optPBE-vdW predicts that As incorporated on the Te sublattice (site 1 of 3) in tetragonal MgCd5Te6 (#115) (substituted fraction x = 1/12) has a computed widest gap in the density of states around EF of 0.726 eV and a computed E_gap (HOMO-LUMO) of 0.000 eV. MN12-L predicts that Sb substituting for P in BaSiP2O8 (C2/m) (1 in 8) has a computed widest gap in the density of states around EF of 4.153 eV and a computed E_gap (HOMO-LUMO) of 4.153 eV. DFT-HSE06 predicts that Pb substituting for In in MgInAlTe4 (I-4) (1 in 5) has a computed widest gap in the density of states around EF of 1.536 eV and a computed E_gap (HOMO-LUMO) of 0.000 eV. HISS predicts that a neutral As-on-Ga antisite (site 3 of 4) in Ga8P7As (R3) (32-atom cell) has a computed widest gap in the density of states around EF of 0.955 eV and a computed E_gap (HOMO-LUMO) of 0.955 eV. DFT-HSE06 predicts that Pb4SnSTe4 (Cm) has a computed widest gap in the density of states around EF of 0.858 eV and a computed E_gap (HOMO-LUMO) of 0.858 eV. TASK gives B substituting for Si (next to 4 Si) in GeSi2 (P2/m) (6.25% B) a computed widest gap in the density of states around EF of 0.873 eV and a computed E_gap (HOMO-LUMO) of 0.000 eV. DFT-HSE06 gives Fe incorporated on the Zn sublattice in cubic ZnO2 (#205) (x_Fe = 25%) a computed widest gap in the density of states around EF of 0.581 eV, a computed E_gap (HOMO-LUMO) of 0.581 eV, a net spin magnetisation per cell of 0.000 μB and a maximum local spin moment of 2.760 μB. In experiments on ZnO2 (Pa-3), the band gap is 4.5 eV (nanostructure, optical measurement). DD-RSH-CAM predicts that K2CuP (Cmcm) has a computed widest gap in the density of states around EF of 2.518 eV and a computed E_gap (HOMO-LUMO) of 2.518 eV.